Computed values

We ran PBEsol on Sc2InGaS6 (scandium indium gallium sulfide) (space group Cm) (+1% isotropic strain within the (001) plane) and found that its volume is 21.3 Å³ per atom. We ran PBE on Cs2Ge2Cl3Br3 (space group Cm) (at p = 2 GPa) and found that its volume is 31.3 Å³ per atom. In the lab, unstrained BaMg2Bi2 (P-3m1) shows a volume of 33.63 Å³/atom (diffraction). When BaMg2Bi2 intermetallic (space group P-3m1) (uniaxial strain ε = +1.2% along [0001]) is calculated with PET-OMat-S (machine-learned potential), the volume is 35.4 Å³ per atom. We ran PBEsol on ScInN2 (scandium indium nitride) (space group Pm) and found that its volume is 11.9 Å³ per atom. We ran PBE on Ca4SbNbS8 (space group C2/m) and found that its volume is 24.9 Å³ per atom. When Sb2S2Te (space group I4/mmm) (at p = 3 GPa) is calculated with PBE, the volume is 24.5 Å³ per atom. When CsInSe3 (space group P21/c) is calculated with PBEsol, the volume is 34.6 Å³ per atom. When Pb2BiNbO6 (lead bismuth niobium oxide) (space group Amm2) (uniaxial strain ε = +1% along [001]) is calculated with CHGNet 0.3.0 (machine-learned potential), the volume is 18.6 Å³ per atom. When Al2PAs (space group P3m1) is calculated with PBE, the volume is 22.3 Å³ per atom. We ran PET-OMAD-S (machine-learned potential) on Ru2GeSi (space group P21) (uniaxial strain ε = +1.6% along [001]) and found that its volume is 13.5 Å³ per atom. We ran r²SCAN on cubic perovskite thallium manganese fluoride (uniaxial strain ε = +1.5% along [001]) and found that its volume is 15.2 Å³ per atom. When PbSnPAs (space group R3m) is calculated with LDA, the volume is 30.5 Å³ per atom. We ran PBE on TbY2O4Cl (space group P4/mmm) and found that its volume is 17.2 Å³ per atom. We ran PET-OMat-S (machine-learned potential) on Ti2CuAl (space group Cmmm) (+3.6% uniaxial strain along [100]) and found that its volume is 15.4 Å³ per atom. When In3Al4P3As4 (space group R3m) is calculated with PBEsol, the volume is 23.9 Å³ per atom. When unstrained InSb (F-43m) is measured, the volume is 33.98 Å³/atom (diffraction). When zinc-blende indium(III) antimonide (uniaxial strain ε = +2% along [110]) is calculated with PBE+D3, the volume is 36.3 Å³ per atom. When ilmenite-type zinc metastannate (space group R-3) is calculated with rigid-ion Morse (force field), the volume is 11.2 Å³ per atom. When NiSi2 (Fm-3m) is measured, the volume is 13.17 Å³/atom (diffraction). When CaF2-type nickel disilicide is calculated with PBE, the volume is 13.4 Å³ per atom. Measurements on ReSTe (F-43m) find a volume of 21.11 Å³/atom (296 K, diffraction). When ReSTe (space group P63mc) is calculated with vdW-DF2 (remark: doubtful: it relaxed to a cell whose proportions differ from the given one's by over 8%), the volume is 24.8 Å³ per atom. When Ag2CuSn intermetallic (space group Pmm2) is calculated with SevenNet-l3i5 (machine-learned potential), the volume is 17.9 Å³ per atom. When Ga2AlPAs2 (space group C2) (+0.75% isotropic strain within the (001) plane) is calculated with GFN1-xTB (tight binding), the volume is 22.9 Å³ per atom. When AgCu5Sn6 (space group P-3m1) is calculated with AM05, the volume is 18.9 Å³ per atom. When InBSb2 (space group R3m) (at 1.5 GPa) is calculated with PET-OMAD-S (machine-learned potential), the volume is 24.5 Å³ per atom. We ran PBEsol on Ba2LaTaO6 (barium lanthanum tantalum oxide) (space group R-3) and found that its volume is 15.9 Å³ per atom.